First-principles data

When Pb8S2Se5Te (Pm) is calculated with rev-vdW-DF2, the crystallographic density Dx is 7.958 g/cm^3, the mean nearest-neighbour (NN) spacing is 3.030 Å, the lattice constant a is 8.718 Å, the lattice parameter b is 4.361 Å, the cell parameter along the c axis is 12.32 Å and the conventional-cell β is 90.02 degrees.
When Pt2AgNiSi4 (No. 6) is calculated with DFT-PBE, the crystallographic density Dx is 9.178 g/cm^3, the mean nearest-neighbour (NN) spacing is 2.397 Å, the lattice constant a is 5.522 Å, the lattice parameter b is 3.618 Å, the cell parameter along the c axis is 6.059 Å and the conventional-cell β is 90.67 degrees.
We ran PBE+D3(BJ) on TiSnS3Se (No. 156) and found that its crystallographic density Dx is 4.422 g/cm^3, its mean nearest-neighbour (NN) spacing is 2.526 Å, its lattice constant a is 3.571 Å, its cell parameter along the c axis is 11.62 Å and its mean distance d_avg of the 6 nearest atoms from the Ti site is 2.460 Å.
We ran DFT-PBE on Ba2TiNbO6 (No. 123) and found that its crystallographic density Dx is 6.231 g/cm^3, its mean nearest-neighbour (NN) spacing is 2.197 Å, its lattice constant a is 4.083 Å, its cell parameter along the c axis is 8.177 Å and its mean distance d_avg of the 12 nearest atoms from the Ba site is 2.889 Å.
We ran PBE+D3(BJ) on Ti2CO2 (No. 119) and found that its crystallographic density Dx is 3.698 g/cm^3, its mean nearest-neighbour (NN) spacing is 1.880 Å, its lattice constant a is 3.274 Å, its cell parameter along the c axis is 11.71 Å and its mean distance d_avg of the 4 nearest atoms from the Ti site is 1.940 Å.
When Ta2WCrN2 (P4mm) is calculated with DFT-PBE, the crystallographic density Dx is 14.56 g/cm^3, the mean nearest-neighbour (NN) spacing is 2.145 Å, the lattice constant a is 3.056 Å, the cell parameter along the c axis is 7.642 Å and the mean distance d_avg of the 5 nearest atoms from the Ta site is 2.206 Å.
When RuPdPtNi (No. 47) is calculated with DFT-PBEsol, the crystallographic density Dx is 14.31 g/cm^3, the mean nearest-neighbour (NN) spacing is 2.662 Å, the lattice constant a is 3.763 Å, the lattice parameter b is 3.766 Å, the cell parameter along the c axis is 3.777 Å and the mean distance d_avg of the 12 nearest atoms from the Pd site is 2.665 Å.
When Mn3Ni2Si (No. 227) (+1.5% equibiaxial strain in (001)) is calculated with DFT-PBEsol, the crystallographic density Dx is 6.961 g/cm^3, the mean nearest-neighbour (NN) spacing is 2.378 Å, the shortest center-to-vertex distance in the Si coordination polyhedron is 2.290 Å, the longest Si–neighbour distance in the first coordination sphere is 2.319 Å and the (001) out-of-plane strain is -1.051 %.
We ran DFT-PBE on Cu6InSn (No. 123) and found that its crystallographic density Dx is 8.779 g/cm^3, its mean nearest-neighbour (NN) spacing is 2.729 Å, its lattice constant a is 3.902 Å, its cell parameter along the c axis is 7.639 Å and its mean distance d_avg of the 12 nearest atoms from the Cu site is 2.740 Å.
We ran DFT-PBE on RuCu2Al (R-3m) and found that its crystallographic density Dx is 8.176 g/cm^3, its mean nearest-neighbour (NN) spacing is 2.511 Å, its lattice constant a is 4.196 Å, its cell parameter along the c axis is 20.39 Å and its mean distance d_avg of the 14 nearest atoms from the Ru site is 2.743 Å.
We ran rev-vdW-DF2 on Ge2Bi2O5 (No. 164) and found that its crystallographic density Dx is 7.686 g/cm^3, its mean nearest-neighbour (NN) spacing is 2.342 Å, its lattice constant a is 3.542 Å, its cell parameter along the c axis is 12.79 Å and its mean distance d_avg of the 3 nearest atoms from the Bi site is 2.265 Å.
We ran DFT-PBEsol on TaZrC2 (No. 166) and found that its crystallographic density Dx is 10.47 g/cm^3, its mean nearest-neighbour (NN) spacing is 2.253 Å, its lattice constant a is 3.208 Å, its cell parameter along the c axis is 15.81 Å and its mean distance d_avg of the 6 nearest atoms from the Zr site is 2.315 Å.
We ran DFT-PBE on LaScAl2O6 (No. 44) and found that its crystallographic density Dx is 5.286 g/cm^3, its mean nearest-neighbour (NN) spacing is 1.974 Å, its lattice constant a is 5.342 Å, its lattice parameter b is 7.475 Å, its cell parameter along the c axis is 5.252 Å and its mean distance d_avg of the 5 nearest atoms from the Sc site is 2.173 Å.
We ran DFT-PBEsol on SnWSe5 (No. 107) and found that its crystallographic density Dx is 3.674 g/cm^3, its mean nearest-neighbour (NN) spacing is 2.451 Å, its lattice constant a is 6.288 Å, its cell parameter along the c axis is 15.94 Å and its mean distance d_avg of the 2 nearest atoms from the Se site is 2.661 Å.
When LaTiTaNbO8 (P2) is calculated with DFT-r2SCAN, the crystallographic density Dx is 6.411 g/cm^3, the mean nearest-neighbour (NN) spacing is 1.962 Å, the lattice constant a is 5.064 Å, the lattice parameter b is 5.739 Å, the cell parameter along the c axis is 5.251 Å and the conventional-cell β is 92.22 degrees.
We ran DFT (LDA) on PdAg (No. 187) and found that its crystallographic density Dx is 11.85 g/cm^3, its mean nearest-neighbour (NN) spacing is 2.753 Å, its lattice constant a is 2.753 Å, its cell parameter along the c axis is 4.577 Å and its mean distance d_avg of the 12 nearest atoms from the Pd site is 2.769 Å.
When YRe2SiC (No. 63) is calculated with DFT-PBE, the crystallographic density Dx is 10.60 g/cm^3, the mean nearest-neighbour (NN) spacing is 2.211 Å, the lattice constant a is 3.953 Å, the lattice parameter b is 10.93 Å, the cell parameter along the c axis is 7.276 Å and the mean distance d_avg of the 17 nearest atoms from the Y site is 3.164 Å.
We ran DFT-PBEsol on GeSi2O6 (No. 21) and found that its crystallographic density Dx is 2.836 g/cm^3, its mean nearest-neighbour (NN) spacing is 1.629 Å, its lattice constant a is 5.140 Å, its lattice parameter b is 9.043 Å, its cell parameter along the c axis is 5.664 Å and its mean distance d_avg of the 4 nearest atoms from the Ge site is 1.733 Å.
When ordered AlAs0.6Sb0.4 (No. 5) is calculated with DFT-PBE, the crystallographic density Dx is 3.847 g/cm^3, the mean nearest-neighbour (NN) spacing is 2.530 Å, the lattice constant a is 13.23 Å, the lattice parameter b is 5.931 Å, the cell parameter along the c axis is 9.363 Å and the conventional-cell β is 134.9 degrees.
We ran rev-vdW-DF2 on ZnGeS2 (No. 99) and found that its crystallographic density Dx is 4.013 g/cm^3, its mean nearest-neighbour (NN) spacing is 2.433 Å, its lattice constant a is 4.703 Å, its cell parameter along the c axis is 3.781 Å and its mean distance d_avg of the 4 nearest atoms from the Ge site is 2.617 Å.
We ran DFT-PBEsol on ordered Mg0.5Cd0.5 (No. 227) and found that its crystallographic density Dx is 5.452 g/cm^3, its mean nearest-neighbour (NN) spacing is 3.002 Å, its lattice constant a is 6.932 Å and its mean distance d_avg of the 8 nearest atoms from the Mg site is 3.002 Å.
When Fe3Co2Pd (No. 123) is calculated with DFT-PBEsol, the crystallographic density Dx is 9.239 g/cm^3, the mean nearest-neighbour (NN) spacing is 2.454 Å, the lattice constant a is 2.720 Å, the cell parameter along the c axis is 9.517 Å and the mean distance d_avg of the 14 nearest atoms from the Pd site is 2.767 Å.
When stannite Cu2MnSnS4 (No. 121) is calculated with DFT-PBE, the crystallographic density Dx is 4.305 g/cm^3, the mean nearest-neighbour (NN) spacing is 2.350 Å, the lattice constant a is 5.513 Å, the cell parameter along the c axis is 10.89 Å and the mean distance d_avg of the 4 nearest atoms from the Mn site is 2.400 Å. In the lab, it shows a density of 4.32 g/cm³ (tetragonal, X-ray density) and a = 5.517, c = 10.806 Å (single crystal, 300 K, single-crystal neutron diffraction).
We ran DFT-PBE on Cr2P (No. 141) (remark: doubtful) and found that its crystallographic density Dx is 5.892 g/cm^3, its mean nearest-neighbour (NN) spacing is 2.353 Å, its lattice constant a is 4.565 Å, its cell parameter along the c axis is 7.300 Å and its mean distance d_avg of the 5 nearest atoms from the Cr site is 2.357 Å.
When NbTi2VO8 (No. 8) is calculated with DFT-r2SCAN, the crystallographic density Dx is 4.115 g/cm^3, the mean nearest-neighbour (NN) spacing is 1.873 Å, the lattice constant a is 12.46 Å, the lattice parameter b is 3.792 Å, the cell parameter along the c axis is 6.579 Å and the conventional-cell β is 107.4 degrees.
We ran PBE+D3(BJ) on InB7N6P2 (No. 8) (pressure: 1.5 GPa) and found that its crystallographic density Dx is 3.337 g/cm^3, its mean nearest-neighbour (NN) spacing is 1.561 Å and its mean distance d_avg of the 3 nearest atoms from the In site is 2.137 Å.
When Ca3SiO (Imma) is calculated with DFT-r2SCAN, the crystallographic density Dx is 2.631 g/cm^3, the mean nearest-neighbour (NN) spacing is 2.505 Å, the lattice constant a is 6.636 Å, the lattice parameter b is 9.388 Å, the cell parameter along the c axis is 6.658 Å and the mean distance d_avg of the 12 nearest atoms from the Si site is 3.325 Å. In experiments on Ca3SiO (Imma), a = 6.67, b = 9.43, c = 6.67 Å (powder X-ray diffraction, on the paper's own axes).
We ran DFT-PBEsol on CrMnP2 (Pnnm) and found that its crystallographic density Dx is 5.940 g/cm^3, its mean nearest-neighbour (NN) spacing is 2.280 Å, its lattice constant a is 5.244 Å, its lattice parameter b is 5.783 Å, its cell parameter along the c axis is 3.114 Å and its mean distance d_avg of the 6 nearest atoms from the P site is 2.288 Å.
When MoVB2 (No. 109) is calculated with DFT-PBE, the crystallographic density Dx is 7.171 g/cm^3, the mean nearest-neighbour (NN) spacing is 2.057 Å, the lattice constant a is 3.066 Å, the cell parameter along the c axis is 16.61 Å and the mean distance d_avg of the 7 nearest atoms from the V site is 2.299 Å.
We ran DFT-r2SCAN on Hf3ZrO8 (Pmm2) and found that its crystallographic density Dx is 9.370 g/cm^3 and its mean nearest-neighbour (NN) spacing is 2.061 Å.
We ran DFT-PBE on Ba3ZrRu2O9 (No. 164) and found that its crystallographic density Dx is 6.862 g/cm^3, its mean nearest-neighbour (NN) spacing is 2.191 Å, its lattice constant a is 5.783 Å, its cell parameter along the c axis is 7.096 Å and its mean distance d_avg of the 6 nearest atoms from the Ru site is 2.020 Å.
We ran DFT (LDA) on AuCu3As2 (No. 115) and found that its crystallographic density Dx is 10.10 g/cm^3, its mean nearest-neighbour (NN) spacing is 2.456 Å, its lattice constant a is 3.827 Å, its cell parameter along the c axis is 6.033 Å and its mean distance d_avg of the 12 nearest atoms from the Au site is 2.667 Å.